First-principles data

Compound  Space group  Case  Functional  Result  experiment
Pb$_{4}$S$_{3}$Se  R-3m  under an applied pressure of 6 GPa  DFT (PBE)  length of lattice vector a 4.151 Å; cell parameter along the c axis 40.65 Å; mass density 8.244 g/cc; mean NN distance 2.925 Å; shortest S nearest-neighbour distance 2.914 Å; longest S–neighbour distance in the first coordination sphere 2.916 Å  -
Hf$_{2}$Ti$_{2}$VN$_{5}$  I4/mmm  under an applied pressure of 4 GPa  r2SCAN meta-GGA  density of states within about 0.2 eV of the Fermi energy 0.457 states/eV per atom  -
B$_{2}$NP  P3m1  -  GFN1-xTB (tight binding)  bulk elastic modulus 218 GPa  -
InGaAlP$_{3}$  P3m1  -  GFN1-xTB (tight binding)  Hill-averaged shear modulus G$_{H}$ 32.92 GPa; Young's modulus (Voigt–Reuss–Hill average) 85.50 GPa; single-crystal elastic constant C11 118.0 GPa; single-crystal elastic constant C12 47.53 GPa; single-crystal elastic constant C13 42.84 GPa; single-crystal elastic constant C33 134.4 GPa  -
SrNi$_{2}$Ge$_{2}$  I4/mmm  -  DFT (PBE)  length of lattice vector a 4.200 Å; cell parameter along the c axis 10.35 Å; mass density 6.372 g/cc; mean NN distance 2.568 Å; shortest Sr nearest-neighbour distance 3.310 Å; longest Sr–neighbour distance in the first coordination sphere 3.711 Å  a = 4.17, c = 10.25 Å
Si2GeO6  C2  +1.6% biaxial strain in the (001) plane  vdW-DF-C09  m$_{e}$* 0.62 mₑ  -
Sn3Se4Te2  P-3m1  +2% biaxial strain in the (0001) plane  PBE+D3(BJ)  relative change in the (0001) interplanar spacing -3.557 %  -
AgCuCl$_{2}$  R-3m  -  GFN1-xTB (tight binding)  Hill-averaged shear modulus G$_{H}$ 16.30 GPa; Young's modulus (Voigt–Reuss–Hill average) 45.57 GPa; single-crystal elastic constant C11 91.07 GPa; single-crystal elastic constant C12 55.37 GPa; single-crystal elastic constant C13 72.06 GPa  -